Nb [Im-3m] (+0.75% biaxial strain in the (001) plane) was studied in PET-OMAD-S (machine-learned potential), where its E_strained − E_unstrained equals 0.989 meV/atom and its average in-plane normal stress (+ tensile, − compressive) equals 1.200 GPa.
Within PBE, AgSbTi2O6 [R3] is found to have a cell volume per atom of 13.7 Å³/atom.
Within LDA, As2S2Te [I41md] (remark: doubtful: it relaxed to a cell whose proportions differ from the given one's by over 8%) is found to have a reciprocal of the direction-averaged inverse hole effective mass of 0.442 m0.
Sn2Ru [I4/mcm] (at 20 GPa) was studied in SCAN, where its average DOS within approximately ±0.2 eV of the Fermi level equals 0.521 states/eV per atom.
NbTi5C3N3 [P3m1] was studied in PBE, where its average DOS within approximately ±0.4 eV of the Fermi level equals 0.337 states/eV per atom.
Within PBEsol, Pb2Au4P3Sb [Cm] (+2% uniaxial strain along [100]) is found to have an average DOS within approximately ±0.2 eV of the Fermi level of 0.345 states/eV per atom, an E_strained − E_unstrained of 3.338 meV/atom and an applied uniaxial stress (σ > 0 for tension) of 2.420 GPa.
Cu2Co [Fm-3m] was studied in RPBE, where its cell volume per atom equals 14.7 Å³/atom.
Within PBE, Cu3NbSe2S2 [Cmm2] (+0.5% biaxial strain in the (001) plane) (remark: doubtful) is found to have an electron band mass of 1.14 m0.
zinc-blende BN (-2% biaxial strain in the (001) plane) was studied in LDA, where its relative permittivity ε_r (electronic contribution, averaged over directions) equals 4.516, its polarization-averaged long-wavelength refractive index equals 2.125 and its optical anisotropy Δn (n_e − n_o) equals 0.033. When unstrained BN (cubic, F-43m) is measured, the electronic permittivity is 4.5 (300 K) and the refractive index is 2.097 (at 712.5 nm, 300 K). When unstrained BN (hexagonal layered (hBN), P63/mmc) is measured, the size of the birefringence is 0.9 (single crystal, at 250 nm, optically negative, imaging spectroscopic ellipsometry).
ZrHf3S8 [P-3m1] (on the lattice of Hf3TiS8) was studied in rev-vdW-DF2, where its reciprocal of the direction-averaged inverse hole effective mass equals 0.651 m0.
body-centered cubic Mo was studied in PBE, where its cell volume per atom equals 15.8 Å³/atom. When it is measured, the volume is 15.57 Å³/atom (diffraction).
SnGeSi2O8 [C2] (+1.2% biaxial strain in the (100) plane) was studied in PBE, where its E_strained − E_unstrained equals 0.224 meV/atom and its average in-plane normal stress (+ tensile, − compressive) equals 0.463 GPa.
Within PBE, diamond-cubic Ge is found to have a cell volume per atom of 23.9 Å³/atom. Measurements on it find a volume of 22.64 Å³/atom (298 K, diffraction).
Within PBEsol, MnRh2O4 [Fd-3m] (+2.4% biaxial strain in the (001) plane) is found to have a cell volume per atom of 11.3 Å³/atom.
Within PBE+D3(BJ), WTaS2Se2 [P3m1] (-3% biaxial strain in the (0001) plane) is found to have an average DOS within approximately ±0.2 eV of the Fermi level of 0.456 states/eV per atom, an E_strained − E_unstrained of 29.33 meV/atom and an average in-plane normal stress (+ tensile, − compressive) of -8.310 GPa.
Ba2HgFeS4 [P4/mmm] (+0.5% biaxial strain in the (110) plane) was studied in PBEsol, where its ε_zz (z normal to the (110) plane) equals -0.255 %.